First-principles data

In experiments on SrGa2O4 (P21/c), the volume is 14.42 Å³/atom (diffraction). Within revPBE, SrGa2O4 (strontium gallate) [P2_1/c] is found to have a cell volume per atom of 15.3 Å³ per atom.
In the lab, MnMoO4 (C2/m) shows a = 10.469, b = 9.516, c = 7.143 Å (single crystal, single-crystal X-ray diffraction, on the paper's own axes). alpha-MnMoO4 [C2/m] was studied in PBE, where its a equals 10.539 angstrom, its lattice constant b equals 9.567 angstrom, its lattice parameter c equals 7.164 angstrom and its β angle equals 106.26 deg.
NaYbS2 [R-3m] was studied in PBE0, where its spin magnetic moment of Yb equals 0.97 μB.
In the lab, MnNi (P4/mmm) shows a volume of 11.89 Å³/atom (diffraction). Within vdW-DF2, MnNi [P4/mmm] is found to have a cell volume per atom of 12.6 Å³ per atom.
In experiments on CaO (Fm-3m), the bulk modulus is 114 GPa (rocksalt, adiabatic). Within LAK, CaO (calcium oxide) is found to have a bulk elastic modulus of 116 GPa.
Experimentally, In2O3 (Ia-3) has an electronic permittivity of 4.5. cubic indium oxide was studied in PBE, where its optical dielectric constant equals 5.01.
When SrCl2 (Fm-3m) is measured, the electronic permittivity is 2.7 (fluorite, 80 K). Within HSE06, fluorite-type strontium chloride is found to have an optical dielectric constant of 2.72.
TbN [Fm-3m] was studied in optB88-vdW, where its C33 equals 347 GPa, its C44 equals 119 GPa and its C66 equals 119 GPa.
Within r2SCAN, D019 YAl3 [P63/mmc] is found to have a cell volume per atom of 19.6 Å³ per atom.
Experiment gives NaMnF3 (Pnma) a = 5.747, b = 8.004, c = 5.548 Å (diffraction, on the paper's own axes). NaMnF3 (sodium manganese trifluoride) [Pnma] was studied in PBE0, where its a equals 5.764 angstrom, its lattice constant b equals 8.020 angstrom and its lattice parameter c equals 5.544 angstrom.
Within G0W0@r2SCAN, Ba2HgS5 [Pnma] (structure relaxed with r2SCAN+rVV10) is found to have a theoretical minimum direct band gap of 3.27 eV.
Experiment gives CeRhIn5 (P4/mmm) an ordered moment of 0.8 μB (for Ce, incommensurate helix, moments in a-b plane). CeRhIn5 [P4/mmm] was studied in B3LYP, where its spin magnetic moment of Ce equals 1.00 μB.
Experiment gives PbTe (Fm-3m) a longitudinal speed of sound of 2900 m/s (NaCl type), a transverse speed of sound of 1.61 km/s (300 K, ultrasonic pulse-echo) and a Debye temperature of 136 K (from elastic constants, ultrasonic wave velocity). Within PBE, rock-salt lead telluride is found to have a longitudinal sound speed cl of 3.00 km/s, a shear wave velocity of 1.75 km/s and a θD of 169 K.
Experiment gives NaCl (Fm-3m) a C44 of 12.84 GPa (halite, single crystal, 298 K) and a C66 of 12.8 GPa (single crystal). NaCl (sodium chloride) was studied in vdW-DF3-opt2, where its C33 equals 60.6 GPa, its C44 equals 12.9 GPa and its C66 equals 12.9 GPa.
Measurements on Fe3O4 (Fd-3m) find a bulk modulus of 181 GPa (cubic inverse spinel, 300 K, X-ray diffraction in diamond anvil cell). Within PBEsol, cubic iron(II,III) oxide is found to have a bulk elastic modulus of 184 GPa.
CuSe3Br [Pmna] was studied in rVV10, where its shear modulus of a randomly oriented polycrystal equals 11.7 GPa, its polycrystalline elastic modulus E equals 30.3 GPa, its aggregate Poisson's ratio equals 0.293, its C11 equals 72.2 GPa, its C12 equals 13.8 GPa and its C13 equals 24.1 GPa.
CeRhAs [Pnma] was studied in revPBE+D3, where its total magnetic moment per atom equals 0.00 μB per atom.
Li3BO3 [P21/c] was studied in r2SCANh, where its formation energy from the elements equals -2.44 eV/atom.
Measurements on NaNO2 (Imm2) find a bulk modulus of 21.9 GPa (single crystal, diamond-anvil single-crystal XRD). Within r2SCAN0, NaNO2 [Imm2] is found to have a bulk elastic modulus of 31 GPa.
Experimentally, VN (Fm-3m) has a volume of 8.79 Å³/atom (diffraction). Within HSEsol, rock-salt vanadium nitride [Fm-3m] is found to have a cell volume per atom of 8.9 Å³ per atom.
Experimentally, NaF (Fm-3m) has a zone-centre TO phonon of 244 cm⁻¹ (cubic). Within MS2, rock-salt sodium fluoride [Fm-3m] is found to have a transverse optical phonon frequency at the Γ point of 250 cm⁻¹.
In the lab, SrMoO4 (I41/a) shows a volume of 14.59 Å³/atom (diffraction). scheelite-type strontium molybdate was studied in AM05, where its cell volume per atom equals 14.7 Å³ per atom.
In the lab, CdCO3 (R-3c) shows a formation enthalpy of -750.6 kJ/mol, or -1.556 eV/atom. Within B3LYP, calcite-type cadmium carbonate is found to have a formation energy from the elements of -1.46 eV/atom.
Within SCAN, Ca(OH)2 [P-3m1] is found to have a theoretical band-gap energy of 4.85 eV.